formula; symmetry; case; measured; theory; remark; result
CuGeS₇Y₃; P6₃, hexagonal; Cl_S (site 2 of 3), sublattice concentration 1/28; -; LDA; -; "net spin moment of the cell 1 μB; largest spin moment on one atom 0.380 μB"
chalcopyrite zinc germanium phosphide; I4̄2d, tetragonal; Si_Zn, sublattice concentration 1/8; undoped ZnGeP2 (I-42d): band gap = 2.0 eV (single crystal, absorption edge and electroreflectance); HSE06; -; "theoretical widest gap near the Fermi level 0.972 eV; theoretical gap between filled and empty levels 0.000 eV"
Hf2Pt3Pd; -; (110) film, about 7 Å thick, with Rh for the outermost Pd; -; PBEsol; -; "mean distance to the nearest neighbour 2.695 Å; height between the outermost atoms 4.757 Å; distance from a replaced site to the nearest atom of the rest of the film 2.595 Å"
ZrCuGe; Pnma; (001) surface, 7.3 Å film; -; r2SCAN; -; "mean distance to the nearest neighbour 2.573 Å; distance between the film's outermost nuclei 6.225 Å; shortest distance between two atoms 2.461 Å"
CaAu2GaGe; P4/nmm; (100) surface, 8.6 Å film; -; HSE06; doubtful; density of states within about 0.2 eV of the Fermi level 0.392 states/eV per atom
Cr₂NbSe₆; C2/m, monoclinic; -; -; OFR2; -; "density of states within about 0.4 eV of the Fermi level 0.430 states/eV per atom; spin polarisation near the Fermi level 47.14 %; largest spin moment on one atom 2.778 μB"
CaCl₄S₂Sr₃; Pm, monoclinic; -; -; PET-OMat-S+D3(BJ) (machine-learned potential); -; "shear modulus (Hill average) 13.74 GPa; Young's modulus (Hill average) 34.72 GPa; highest zone-centre vibration of the computed cell 249.0 cm⁻¹; energy of mixing from Ca2SCl2 and Sr2SCl2 in the R-3m structure 6.561 meV/atom; Poisson's ratio (Hill average) 0.264"
AlGa₅InSb₇; Cm, monoclinic; neutral V_Sb (site 4 of 7), 28-atom simulation cell; -; PBEsol; -; theoretical gap between filled and empty levels 0.000 eV
BaNaO₇ScSi₂; P2₁/m, monoclinic; N_O (site 1 of 5), sublattice concentration 1/14; -; AM05; -; "net spin moment of the cell 1 μB; largest spin moment on one atom 0.479 μB"
Fr₂O₄TaTl; Imm2, orthorhombic; neutral Tl_Ta, 32-atom simulation cell; -; DSH; -; "net spin moment of the cell 2 μB; largest spin moment on one atom 0.657 μB"
AlNaP₂S₆; Fdd2, orthorhombic; neutral Al_Na, 40-atom simulation cell; -; r2SCAN; -; "mean outward shift of the defect site's first shell of neighbours 0.026 Å; largest shift of a host atom 0.058 Å"
CrN₃Zr₂(010); Immm, orthorhombic; 4.5 Å thick; -; PBEsol; -; work function 3.07 eV
Gd₂In₃Yb; P3̄m1, trigonal; -; -; LDA; -; "density of states within about 0.4 eV of the Fermi level 2.937 states/eV per atom; spin polarisation near the Fermi level -34.69 %; largest spin moment on one atom 6.961 μB"
Ba₂PbSe₄Sr; P2/m, monoclinic; neutral V_Se (next to 3 Ba, 2 Pb and 1 Sr), 32-atom supercell, referenced to the pure elements; -; LDA; doubtful: it includes the strain energy of another functional's geometry; formation energy 4.08 eV
Be₂STe₃Zn₂; P4̄m2, tetragonal; In_Be, sublattice concentration 1/8; -; r2SCAN; -; substitution energy 1.10 eV
α-germanium telluride; R3m, rhombohedral; Cr_Ge, 12.5% Cr-doped; -; AM05; -; "net spin moment of the cell 4 μB; largest spin moment on one atom 3.815 μB"
As₃PS₂Sc₆; C2/m, monoclinic; neutral S_As (site 1 of 2), 36-atom simulation cell; -; HSE06; -; density of states within about 0.4 eV of the Fermi level 0.266 states/eV per atom
BCoLaN(100); P4/nmm, tetragonal; 9.2 Å thick; -; PBEsol; -; density of states within about 0.2 eV of the Fermi level 0.356 states/eV per atom
Al₃La₃PdSi₂; P31m, trigonal; Cu_Si, sublattice concentration 1/12; -; r2SCAN; -; "lattice constant a 7.226 Å; lattice constant c 4.432 Å; mean distance from the doped site to its 9 nearest neighbours 3.007 Å; change in volume per atom -0.294 %"
C₃MoNbTa₄; P3m1, trigonal; neutral V_Ta (site 1 of 4), 36-atom simulation cell; -; r2SCAN; -; density of states within about 0.4 eV of the Fermi level 0.359 states/eV per atom
Ag₄CuLa₅; P4/mmm, tetragonal; -; -; r2SCAN+rVV10; -; theoretical band gap 0.00 eV
AgPt₂Se₃; P3̄m1, trigonal; -; -; B1WC; -; volume 20.0 Å³/atom
pyrite-type N₂Si; -; As_Si, sublattice concentration 1/8; -; PBEsol; doubtful: the moment doesn't fit the electron count, so bands are partly filled on this k-mesh; "net spin moment of the cell 0.753 μB; largest spin moment on one atom 0.155 μB"
GeSi; P2₁/m, monoclinic; -; -; HSE06; -; theoretical smallest direct gap 1.087 eV